Computed values

crystal, space group, case, method, calculated smallest direct gap [eV], experiment
α-AlH3, -, at 1.5 gigapascals, GW (G0W0@PBE), 4.888, "AlH3 (R-3c) at ambient pressure: optical gap 3.72 eV (powder, UV-vis diffuse reflectance absorption edge)"
FeP2, "Pnnm, No. 58", using the RuP2 cell parameters, GW (G0W0@PBEsol), 0.671, -
B3 ZnO, -, -3% uniaxial deformation along [111], PBEsol+D3(BJ), 0.816, "unstrained ZnO (zinc blende, F-43m): band gap 3.27 eV"
ScAuO2, "P63/mmc, No. 194", -, HSE06, 2.986, -
ScAl2N3, P3m1, -, GW (G0W0@PBE), 4.142, -
cubic AlAs, -, +1.5% uniaxial deformation along [001], PBE0, 3.456, "unstrained AlAs (zinc blende, F-43m): smallest direct gap 2.9 eV (photoresponse of surface barrier contact)"
CaMg2N2, "P-3m1, No. 164", -, HSE06@PBE, 3.270, "band gap 3.2 eV (trigonal P-3m1, powder, 300 K, diffuse reflectance)"
ZrPtGe, "F-43m, No. 216", at 12 gigapascals, GW (G0W0@PBEsol), 2.489, -
InGaN2, "P-4m2, No. 115", -, GLLB-SC, 1.092, "In0.5Ga0.5N (alloy, wurtzite, P63mc): band gap 1.75 eV (film, 295 K, optical absorption)"
Sr2NH, R-3m, -1.2% uniaxial strain along [11-20], r²SCAN+D4, 2.074, -
3C-SiC, "F-43m, No. 216", -, HSEsol, 5.698, "smallest direct gap 5.8 eV (3C, X5v-X1c critical point transition, assigned with band calculation, reflectivity)"
rock-salt BaS, "Fm-3m, No. 225", at 1 gigapascals, HSE06@PBE, 3.094, "BaS (NaCl structure, Fm-3m) at ambient pressure: smallest direct gap 3.94 eV (2 K, at X)"
rock-salt CaSe, -, "ε_biax = +2.4% in the (001) plane, all other strains zero", HSE06, 4.082, unstrained CaSe (Fm-3m): smallest direct gap 4.9 eV
rock-salt PbSe, Fm-3m, +3.6% uniaxial strain along [001], PBEsol, 0.234, "unstrained PbSe (rocksalt, Fm-3m): smallest direct gap 0.29 eV (300 K)"
NaSbF6, "Fm-3m, No. 225", at 5 gigapascals, PBE0@PBE, 8.770, -
B1 PbTe, -, "ε_biax = +1.5% in the (001) plane, all other strains zero", PBEsol, 0.701, "unstrained PbTe (rocksalt, Fm-3m): smallest direct gap 0.32 eV (300 K)"